Within r2SCAN, Ga7N3P3As (Imm2) is found to have a formation energy of -0.3 eV/atom.
Within PBEsol, LiH3N3C3Se3Cl (No. 160) is found to have a hole mass (harmonic mean over directions) of 1.021 m_e.
Fe (No. 225) was studied in PET-OMat-S (machine-learned potential), where its volume equals 10 Å³/atom. Experimentally, it has a volume of 11.58 Å³/atom (diffraction).
HfZr2SiC4 (No. 156) (at 10 GPa) was studied in TASK (remark: doubtful), where its hole mass (harmonic mean over directions) equals 0.926 m_e.
Sr2ZnO3 (No. 164) was studied in RPA@r2SCAN (remark: doubtful: it includes the strain energy of another functional's geometry), where its formation energy equals -2.4 eV/atom.
Zn5Ir6Al (Immm) (+1% uniaxial strain along [100]) was studied in vdW-DF, where its density of states within about 0.4 eV of the Fermi level equals 0.695 states/eV per atom.
TiNiCo2 (No. 123) (at 7.5 GPa) was studied in PBEsol, where its change in volume equals -3.224 %.
Within PET-OMAD-S (machine-learned potential), Mg3YTe4 (No. 65) is found to have a lowest optical phonon at the zone centre (negative if imaginary) of 43.75 cm⁻¹.